{"compound": "ordered SnS₁.₅Se₀.₅", "space_group": "Ima2", "system": "-1% isotropic strain within the (001) plane", "method": "TASK", "calculated smallest valence-to-conduction band gap at the same k-point [eV]": 1.634}
{"compound": "Cd2Zn4S3Se3", "space_group": "P3m1", "system": "+0.5% biaxial strain in the (10-10) plane", "method": "mTASK", "calculated smallest valence-to-conduction band gap at the same k-point [eV]": 2.351}
{"compound": "Mg₂Cd₂HgSeTe₄", "space_group": "Cm", "system": "-3% isotropic strain within the (010) plane", "method": "HSE06 hybrid DFT", "calculated smallest valence-to-conduction band gap at the same k-point [eV]": 1.514, "energy difference ΔE with respect to the unstrained lattice [meV atom⁻¹]": 12.39, "half-trace of the in-plane stress tensor (compression negative) [GPa]": -1.970}
{"compound": "KAgZrF6", "space_group": "P312", "system": "at 20 GPa", "method": "r2SCAN+rVV10", "calculated smallest valence-to-conduction band gap at the same k-point [eV]": 2.305}
{"compound": "stannite Cu₂CdSiTe₄", "space_group": "I4̄2m", "system": "+1% isotropic strain within the (110) plane", "method": "WC", "calculated smallest valence-to-conduction band gap at the same k-point [eV]": 0.235}
{"compound": "CuPt-ordered GaAs₀.₅P₀.₅", "method": "HSE12", "calculated smallest valence-to-conduction band gap at the same k-point [eV]": 2.134, "experiment": "GaAs0.5P0.5 (alloy, F-43m): smallest direct gap 2.04 eV (polycrystal, 1e+17 carriers per cm³, 300 K, electroreflectance)"}
{"compound": "Sc₆AlN₇", "space_group": "I4/mmm", "method": "HSE06 hybrid DFT", "calculated smallest valence-to-conduction band gap at the same k-point [eV]": 0.989}
{"compound": "RbYIn₂Cl₆", "space_group": "R3", "method": "DFT (PBEsol)", "calculated smallest valence-to-conduction band gap at the same k-point [eV]": 3.610}
{"compound": "sulphur trioxide", "space_group": "P2₁/c", "system": "+3% isotropic strain within the (010) plane", "method": "r2SCAN+D3(BJ)", "calculated smallest valence-to-conduction band gap at the same k-point [eV]": 6.288}
{"compound": "COSe", "space_group": "R3m", "method": "DSH", "calculated smallest valence-to-conduction band gap at the same k-point [eV]": 7.589}
{"compound": "Bi2SiO5", "space_group": "Cmc21", "system": "+1.2% shear strain between [001] and [010]", "method": "DD-RSH-CAM+SOC", "calculated smallest valence-to-conduction band gap at the same k-point [eV]": 4.673}
{"compound": "In₂GaAs₂Sb", "space_group": "Cm", "method": "AK13", "calculated smallest valence-to-conduction band gap at the same k-point [eV]": 0.273}
{"compound": "hexagonal lithium peroxide", "space_group": "P6₃/mmc", "method": "DD-PBE0", "calculated smallest valence-to-conduction band gap at the same k-point [eV]": 5.850, "experiment": "optical gap 3.0 eV (powder, 295 K, UV/Vis diffuse reflectance)"}
{"compound": "ZrO2", "space_group": "P42/nmc", "system": "+2% biaxial strain in the (100) plane, other dimensions held", "method": "DD-r2SCANH", "calculated smallest valence-to-conduction band gap at the same k-point [eV]": 6.217, "experiment": "ZrO2 (tetragonal, P42/nmc): smallest direct gap 5.87 eV (film, nanostructure, 5 nm layers in Al2O3 nanolaminate, Al2O3 absorption subtracted, optical transmission and reflection)"}
{"compound": "NaCaCdP", "space_group": "F4̄3m", "method": "DFT-LDA", "calculated smallest valence-to-conduction band gap at the same k-point [eV]": 0.195}
{"compound": "α-cristobalite germania", "system": "+3% biaxial strain parallel to (110), zero out-of-plane strain", "method": "DFT (PBEsol)", "calculated smallest valence-to-conduction band gap at the same k-point [eV]": 3.365, "experiment": "unstrained GeO2 (rutile, P42/mnm): band gap 4.68 eV (10 K, optical absorption)"}